Computed values

When SiSe2 (Ibam) is measured, the volume is 28.28 Å³/atom (diffraction). At the DFT (PBE) level, SiSe2 in P6222 shows a volume of 32.6 Å^3/atom. According to PET-OMat-S (machine-learned potential), orthorhombic FePtPdNi in Pmmm ((010)-plane biaxial strain: -0.75%) has a volume of 13.5 Å^3/atom. At the DFT (PBE) level, rhombohedral ordered Hf₀.₆Ti₀.₄N in R3̄m shows a volume of 10.9 Å^3/atom. According to MACE-MPA-0 (machine-learned potential), trigonal InAl₂As₃ in P3m1 has a volume of 25.2 Å^3/atom. At the DFT (PBEsol) level, VBC in P-6m2 shows a volume of 7.5 Å^3/atom. At the DFT (PBE) level, tetragonal BaSrTa₂O₆ in P4/mmm (under uniaxial strain of +1.6% in the [100] direction) shows a volume of 13.7 Å^3/atom. In the lab, Al (Fm-3m) shows a volume of 16.41 Å³/atom (diffraction). According to EAM (force field), tetragonal aluminum in I4/mmm has a volume of 16.8 Å^3/atom. According to DFT (PBEsol), orthorhombic ordered Nb₀.₅Ta₀.₅Ag in Imm2 (P = 3 GPa) has a volume of 17.1 Å^3/atom. At the DFT (PBEsol) level, hexagonal FeCrGe in P6₃/mmc shows a volume of 12.4 Å^3/atom. At the rev-vdW-DF2 level, tetragonal YZnTlC₂ in P4̄m2 shows a volume of 18.9 Å^3/atom. As measured, RbVF3 (Pm-3m) has a volume of 14.63 Å³/atom (diffraction). According to DFT (PBE), hexagonal RbVF₃ in P6₃/mmc has a volume of 18.1 Å^3/atom. At the DFT (PBE) level, tetragonal PdZnAl₄ in I422 ((100)-plane biaxial strain: +2.4%) shows a volume of 16.6 Å^3/atom. Experiment gives TiO2 (P42/mnm) a volume of 10.41 Å³/atom (diffraction). According to vdW-DF-cx, alpha-PbO2-type titanium dioxide has a volume of 10.2 Å^3/atom. According to DFT (PBEsol), trigonal Rb₂CuBiCl₆ in P3̄m1 has a volume of 27.9 Å^3/atom. At the MEAM (force field) level, PdCo5 in P-6m2 (+2.4% biaxial strain in the (11-20) plane) shows a volume of 12.1 Å^3/atom. At the PET-OMAD-S (machine-learned potential) level, trigonal TiWN in P3m1 shows a volume of 11.9 Å^3/atom. At the DFT (PBEsol) level, Mg3CTe in Pm-3m (+0.8% biaxial strain in the (001) plane) shows a volume of 17.9 Å^3/atom. According to MACE-MPA-0 (machine-learned potential), tetragonal BaRu₂Bi₂ in I4/mmm has a volume of 25.5 Å^3/atom. According to DFT (PBE), tetragonal SnCdS₂ in P4/mmm has a volume of 22.7 Å^3/atom. At the PET-OMat-S (machine-learned potential) level, Ag4VO4 in I-4 (+1% biaxial strain in the (100) plane) shows a volume of 15.5 Å^3/atom. Measurements on unstrained KY2CuS4 (Cmcm) find a volume of 22.50 Å³/atom (diffraction). At the PET-OMAD-S+D3(BJ) (machine-learned potential) level, orthorhombic KY₂CuS₄ in Cmcm ((001)-plane biaxial strain: +0.5%) shows a volume of 21.1 Å^3/atom. In experiments on PbSnO3 (Fd-3m), the volume is 15.39 Å³/atom (diffraction). According to optB88-vdW, cubic perovskite lead metastannate has a volume of 14.2 Å^3/atom. According to MACE-MPA-0 (machine-learned potential), rhombohedral Ti₃VO₆ in R3 (under uniaxial strain of +1.5% in the [112̄0] direction) has a volume of 10.7 Å^3/atom. Experiment gives LaSb (Fm-3m) a volume of 34.35 Å³/atom (diffraction). According to DFT (PBE), rock-salt lanthanum antimonide has a volume of 35.1 Å^3/atom.